## β-cristobalite SiO2 (#122), +1% uniaxial strain along [001]
non-SCC DFTB (tight binding) results
volume: 14.1 Å³ per atom
experiment: unstrained SiO2 (P3221): volume 12.54 Å³/atom (diffraction)

## Zn3NSb (#221)
PET-OMAD-S (machine-learned potential) results
volume: 15.0 Å³ per atom

## B2 SrCd
r²SCAN results
volume: 33.0 Å³ per atom
experiment: volume 32.07 Å³/atom (diffraction)

## antifluorite Rb2S (#225), +1.5% uniaxial strain along [001]
PW91 results
volume: 39.8 Å³ per atom
experiment: unstrained Rb2S (Fm-3m): volume 37.31 Å³/atom (diffraction)